First-principles data

- Si6ICl2 in C2/m, no. 12: r2SCAN+rVV10 average volume per atom 25 A^3/atom
- Ti2O3(TeO3) in P31m, no. 157: r2SCAN average volume per atom 13 A^3/atom
- BaHgSn in P6_3/mmc, no. 194: r2SCAN average volume per atom 34 A^3/atom [observed: volume 33.17 Å³/atom (diffraction)]
- AuSiAs in R3m, no. 160: r2SCAN+D4 average volume per atom 22 A^3/atom
- magnesium imide (MgNH) in P3m1, no. 156: r2SCAN average volume per atom 9 A^3/atom [observed: MgNH (P6/m): volume 11.87 Å³/atom (300 K, diffraction)]
- TlCuI2 in I4/mcm: r2SCAN+rVV10 average volume per atom 31 A^3/atom
- ZrSnS2 in P63/mmc: PBEsol average volume per atom 23 A^3/atom
- SnTa2O6 in P-31m: HSE06 average volume per atom 14 A^3/atom [observed: SnTa2O6 (Cc): volume 12.85 Å³/atom (diffraction)]
- ScAl3O6 in P1, no. 1: PBEsol average volume per atom 14 A^3/atom
- Li4MnOF4 in I4/mmm: r2SCAN+U average volume per atom 9 A^3/atom
- CoAsO4 in I4_1md, no. 109: r2SCAN+U average volume per atom 9 A^3/atom
- Ba2Y5Mg6 in I4/mmm: r2SCAN average volume per atom 32 A^3/atom
- CsKSnClF3 in P21/m: r2SCAN+rVV10 average volume per atom 24 A^3/atom
- RbTlBr3 in Fm-3m, no. 225: r2SCAN+rVV10 average volume per atom 38 A^3/atom
- CuCoMn2O6 in R3, no. 146: r2SCAN+U average volume per atom 10 A^3/atom
- Se2Cl2 in Aea2: r2SCAN+D4 average volume per atom 34 A^3/atom [observed: Se2Cl2 (P21/c): volume 29.72 Å³/atom (diffraction)]
- RbLiSnO2 in C2/m, no. 12: vdW-DF-cx average volume per atom 19 A^3/atom
- AgScP2S6 in P-31c, no. 163: r2SCAN+D4 average volume per atom 21 A^3/atom [observed: volume 21.28 Å³/atom (diffraction)]
- LiTlHPO3 in P31c, no. 159: r2SCAN+rVV10 average volume per atom 15 A^3/atom [observed: LiTlHPO3 (C2): volume 13.84 Å³/atom (diffraction)]
- SrIrSb in P213: r2SCAN average volume per atom 27 A^3/atom
- ScHfP2 in R-3m, no. 166: r2SCAN average volume per atom 18 A^3/atom
- LuPd4Al4 in P4/mmm: PBE average volume per atom 17 A^3/atom
- TiTa2 in I4/mmm, no. 139: BEEF-vdW average volume per atom 18 A^3/atom
- BaBNF2 in P321: r2SCAN average volume per atom 16 A^3/atom